First-principles data

| Compound | Symmetry | System | Method | Remark | Calculated Eg (direct) [eV] | experiment |
|---|---|---|---|---|---|---|
| Ga2AlAs3 (gallium aluminum arsenide) | #156 | - | DFT-HSE06 | - | 1.612 | - |
| InGa2As3 (indium gallium arsenide) | #156 | +0.8% biaxial strain in the (10-10) plane | PBE0 | doubtful: the step to a band edge, which was taken from another method's bands, may not hold here | 1.152 | - |
| cubic BAs | F-43m | +2.25% shear strain between [110] and [001] | GFN1-xTB (tight binding) | - | 3.168 | unstrained BAs (F-43m): smallest direct gap 4.12 eV (298 K, ellipsometry) |
| GeHf5N8 | I-4 | - | DFT-PBE | - | 1.993 | - |
| Cd2SeTe | R3m | -1% biaxial strain in the (0001) plane | HSE06@PBE | - | 0.781 | - |
| 3C-carborundum | - | +1.5% biaxial strain in the (001) plane, other dimensions held | PBE0 | - | 6.381 | unstrained SiC (cubic, F-43m): smallest direct gap 6.0 eV (300 K) |
| trigonal Se | P3121 | - | DFT (LDA) | doubtful: it relaxed to a cell whose proportions differ from the given one's by over 8% | 0.232 | smallest direct gap 1.95 eV (at an unstated temperature) |
| Cd4SSe2Te | Pm | +0.75% uniaxial strain along [010] | HSE06@PBE | - | 0.984 | - |
| Na2TaNbO6 (sodium tantalum niobium oxide) | #38 | - | DFT (LDA) | - | 2.501 | - |
| GaInSSe | #160 | +3% uniaxial strain along [11-20] | HSE06@PBE | - | 1.252 | - |
| SnGeTe2 | #8 | - | B3PW91 | - | 0.990 | - |
| hafnium(IV) silicate (HfSiO4) | #216 | - | HSE06@PBE | - | 6.356 | - |